DFT results

| formula | space group | system | theory | result | experiment |
|---|---|---|---|---|---|
| CmSe2 | P4/nmm, tetragonal | As_Se (8-fold site), 1 in 16 | GGA-PBEsol | density of states within about 0.4 eV of the Fermi level 0.194 states/eV per atom; largest spin moment on one atom 6.663 μB | - |
| Nb3B4 | C2/m, monoclinic | Zr_Nb (7-fold site), 1 in 15 | HSE06 hybrid DFT | density of states within about 0.4 eV of the Fermi level 0.238 states/eV per atom | - |
| Ru7B3 | P63mc, hexagonal | P_B, 1 in 12 | GGA-PBEsol | substitution energy 0.03 eV | - |
| LaAuAs | P3m1, trigonal | neutral V_La, 27-atom cell | MGGAC | density of states within about 0.4 eV of the Fermi level 0.453 states/eV per atom | - |
| BeH2 | I-42d | (110) surface, 13.9 Å film | PBEsol+D3 | calculated band gap 3.35 eV | - |
| Ba2CaTeO6 | - | (110) thin film, about 12 Å thick, with S for the outermost O | HSE06 hybrid DFT | ionization potential 5.33 eV | - |
| CrMnSe4 | - | isolated sheet | GAM | density of states within about 0.4 eV of the Fermi level 0.400 states/eV per atom; spin polarisation near the Fermi level 61.16 %; largest spin moment on one atom 3.439 μB | - |
| BaAu2SiSe4 | I222 | - | rev-vdW-DF2 | calculated widest gap near the Fermi level 0.761 eV; calculated gap between filled and empty levels 0.761 eV | - |
| CoAu2CuSn4 | P3m1, trigonal | - | PET-OMat-S (machine-learned potential) | shear modulus (Hill average) 24.44 GPa; Young's modulus (Hill average) 66.76 GPa; elastic constant C11 105.0 GPa; elastic constant C12 74.33 GPa; elastic constant C13 62.91 GPa; elastic constant C33 138.7 GPa | - |
| BaNiSn2 | R-3m | (11-20) surface, 6.5 Å film | HSE06 hybrid DFT | work function 3.39 eV | - |
| BaIr2As2 | I4/mmm, tetragonal | - | MACE-MPA-0 (machine-learned potential) | elastic constant C44 32.26 GPa; Poisson's ratio (Hill average) 0.301; longitudinal speed of sound in a polycrystal 3.628 km/s; transverse speed of sound in a polycrystal 1.936 km/s; elastic Debye temperature 229.4 K | Debye temperature 202 K (polycrystal, calorimetric, T³ term of the heat capacity) |
| Y6Al2N | Fm-3m | (111) surface, 21.9 Å film | SCAN+rVV10 | density of states within about 0.2 eV of the Fermi level 0.868 states/eV per atom | - |
| Y2Ir4RhB4 | Fmmm | - | GGA-PBEsol | shear modulus (Hill average) 117.2 GPa; Young's modulus (Hill average) 299.2 GPa; Poisson's ratio (Hill average) 0.277 | - |
| Mg2STe | I-42d, tetragonal | - | r2SCAN meta-GGA | volume 27.7 Å³/atom | - |
| Mg2Ga5 | I4/mmm, tetragonal | In_Mg, 1 in 12 | r2SCAN meta-GGA | substitution energy 1.01 eV | - |
| BaCa | P4/nmm | - | HSE12s | density of states within about 0.2 eV of the Fermi level 0.861 states/eV per atom; mean Fermi velocity 2.637 10⁵ m/s | - |